## orthorhombic ordered Sc0.5Ga0.5N (Pmmn), (0 1 0) surface plane, slab thickness = 9.0 Å
revTPSS results
VBM depth below vacuum: 4.1 eV

## rhombohedral Sc2O3 (scandium oxide) (R-3c)
PBE+rVV10L results
average volume per atom: 12 Å^3/atom
experiment: Sc2O3 (Ia-3): volume = 11.89 Å³/atom (296 K, diffraction)